| Compound | Space group | Case | Method | Remark | Result | measured |
|---|---|---|---|---|---|---|
| Cd2AgBiO4 | Pmc21 | - | DFT (PBEsol) | - | density 7.823 g/cm³; mean distance to the nearest neighbour 2.162 Å; lattice constant a 3.443 Å; lattice constant b 12.29 Å; lattice constant c 6.077 Å; mean distance from the Cd site to its 5 nearest neighbours 2.417 Å | - |
| Hg2STe | P3m1 | - | Stillinger-Weber (force field) | - | shear modulus (Hill average) 16.03 GPa; Young's modulus (Hill average) 43.49 GPa; elastic constant C11 68.90 GPa; elastic constant C12 40.30 GPa; elastic constant C13 38.88 GPa; elastic constant C33 82.85 GPa | - |
| BiSb3SeTe5 | - | sheet | DFT (PBEsol) | - | calculated smallest direct gap 0.892 eV | - |
| AgAlGe | F-43m | - | DFT (r2SCAN) | - | volume 19 Å³ per atom | - |
| cubic Pd-Bi compound PdBi | Fm3̄m | - | MACE-MPA-0 (machine-learned potential) | - | volume 23 Å³ per atom | PdBi (P63/mmc): volume 22.04 Å³/atom (diffraction) |
| rhombohedral Ga₇Te₁₀ (gallium telluride) | R32 | pressure: 6 GPa | DFT (r2SCAN) | - | mean electron effective mass 0.33 electron masses | - |
| tetragonal Al1 As2 Ga2 P1 | I4̄m2 | - | PBEsol+D3(BJ) | - | volume 22 Å³ per atom | - |
| orthorhombic PtNiSi₂ (platinum nickel silicide) | Pmn2₁ | - | MACE-MPA-0 (machine-learned potential) | - | volume 14 Å³ per atom | - |
| trigonal GaAl₅P₆ (gallium aluminum phosphide) | P3m1 | - | SevenNet-l3i5 (machine-learned potential) | - | volume 21 Å³ per atom | - |
| tetragonal B1 Ga1 P2 | P4̄m2 | - | optB88-vdW | without LO-TO splitting | highest zone-center phonon frequency 656 cm⁻¹ | - |
| trigonal As1 In2 N1 | P3m1 | - | DFT (r2SCAN) | - | density of states within about 0.2 eV of the Fermi level 0.171 states/eV per atom; mean Fermi velocity 3.911 10⁵ m/s | - |
| tetragonal Al3 As2 P1 | I4̄m2 | uniaxial strain ∥ [100]: +2.25%, transverse dimensions constant | HSE06@PBE | - | calculated band gap 2.0 eV | - |
| Li2CdSiSe4 | I-4 | - | PBEsol+D3(BJ) | - | formation energy -0.8 eV per atom | - |
| antifluorite K₂Te | - | - | DFT (PBE) | - | volume 47 Å³ per atom | volume 45.15 Å³/atom (diffraction) |
| GeSiC | Imm2 | +2% biaxial strain in the (001) plane | PET-OMat-S (machine-learned potential) | - | volume 15 Å³ per atom | - |
| cubic CsKCrF₆ (cesium potassium chromium fluoride) | F4̄3m | using the CsKMoF₆ cell parameters | PW91 | - | density of states within about 0.2 eV of the Fermi level 0.834 states/eV per atom; spin polarisation near the Fermi level 100 %; largest spin moment on one atom 1.845 μB | - |
| S1 Se1 W1 | - | 2D slab, biaxial strain ε∥ = +2.4% | HSE06@PBE | - | calculated band gap 1.9 eV | - |
| La4ZrSi2O12 | R-3 | -0.8% biaxial strain in the (0001) plane | DFT (r2SCAN) | - | volume 12 Å³ per atom | - |
| orthorhombic As1 Si1 Zr2 | Pmn2₁ | - | PET-MAD-S 1.6 (machine-learned potential) | - | formation energy -1.0 eV per atom | - |
| monoclinic CaMn₂O₄ (calcium manganese oxide) | C2/c | - | MACE-MPA-0 (machine-learned potential) | - | volume 12 Å³ per atom | CaMn2O4 (Pbcm): volume 10.89 Å³/atom (293 K, diffraction) |
| Ge5 S3 Se3 Sn1 | - | 2D slab | DFT (PBE) | - | hole mass (harmonic mean over directions) 0.174 m_e | - |
| Na2WSe4 | P-62m | - | hybrid DFT (HSE06) | doubtful: the step to a band edge, which was taken from another method's bands, may not hold here | calculated band gap 0.5 eV | - |
| Ga2Al2SnO8 | C2/m | +2% biaxial strain in the (001) plane | DFT (PBEsol) | - | energy relative to the unstrained cell 8.153 meV/atom; mean in-plane stress, positive in tension 6.198 GPa | - |
| orthorhombic ZrPdSi₂ (zirconium palladium silicide) | Pmc2₁ | - | DFT (PBEsol) | - | density of states within about 0.2 eV of the Fermi level 0.373 states/eV per atom | - |